## ZnSn2GeO4 (space group Cm, no. 8), at 4 GPa
rev-vdW-DF2 results
electron effective mass: 0.65 electron masses

## intermetallic Zn2PbSn (space group Pm, no. 6), +2% biaxial strain in the (001) plane, other dimensions held
DFT-PBEsol results
density of states within about 0.2 eV of the Fermi level: 0.422 states/eV per atom
mean Fermi velocity: 10.61 10⁵ m/s

## intermetallic LiCd3 (space group Pm-3m, no. 221)
DFT-PBEsol results
bulk modulus: 49 GPa

## Ba3Si6N2O12 (space group P-3), +2% uniaxial strain along [1-100]
HSE06@PBE results
calculated band gap: 6.31 eV
experiment: unstrained Ba3Si6N2O12 (P-3): optical gap 5.25 eV (powder, Tauc plot with exponent 1/2, diffuse reflectance)

## ordered Ge0.5Sn0.5O (space group P21/m, no. 11)
rev-vdW-DF2 results
density: 5.663 g/cm³
mean distance to the nearest neighbour: 2.047 Å
lattice constant a: 5.803 Å
lattice constant b: 4.028 Å
lattice constant c: 5.914 Å
β of the conventional cell: 108.7 °

## ordered GaTe0.5Se0.5 (space group P3m1, no. 156)
PBE+D4 results
calculated band gap: 0.43 eV
experiment: GaTe0.5Se0.5 (alloy, monoclinic, C2/m): band gap 1.8 eV (nanostructure, photoluminescence)

## lithium tantalum niobium oxide Li2TaNbO6 (space group R-3, no. 148), +1.6% biaxial strain in the (0001) plane
DFT-PBEsol results
lattice constant a: 5.249 Å
lattice constant c: 13.57 Å
density: 5.904 g/cm³
mean distance to the nearest neighbour: 1.996 Å
shortest distance from Li to its first shell of neighbours: 2.038 Å
longest distance from Li to its first shell of neighbours: 2.038 Å

## indium gallium nitride InGa2N3 (space group C222, no. 21)
DFT-r2SCAN results
formation energy: -0.41 eV per atom